First-principles data

Calculations on CdZn3S4 (Amm2) with SevenNet-l3i5 (machine-learned potential) yield a highest Γ-point phonon frequency of the simulation cell of 314.7 cm⁻¹.

Calculations on TaNbP2 (Cm) with r2SCAN yield a computed HOMO-LUMO energy gap ΔEHL of 0.000 eV.

With r2SCAN, we obtain for a Cl substitutional on O in rutile GeO2 (P42/mnm) (substitution level 1/16) a length of lattice vector a of 4.550 Å, a c-axis lattice parameter of 2.940 Å, an average distance from the dopant site to its 3 nearest neighbors of 2.278 Å and a relative change in volume per atom of 8.867 %.

Calculations on the (11-20) facet of B2NP (P3m1) (7.2 Å thick) with HSE06 yield an E_vac − E_CBM of 3.45 eV.

Calculations on an atomically thin sheet of Cu4SO3 with PBEsol (remark: doubtful) yield an enthalpy of formation of -0.25 eV atom⁻¹.

Calculations on the (100) surface of MoAs2 (I4/mmm) (5.0 Å film) with RPBE yield a work function Φ of 4.10 eV.

Calculations on the (11-20) surface of In2AlSb2As (P3m1) (4.4 Å film) with r2SCAN+rVV10 yield a computed E_gap of 1.62 eV.

Calculations on NiSi2 (Fm-3m) with PBEsol yield a volume of 13.0 Å³ per atom. As measured, it has a volume of 13.17 Å³/atom (diffraction).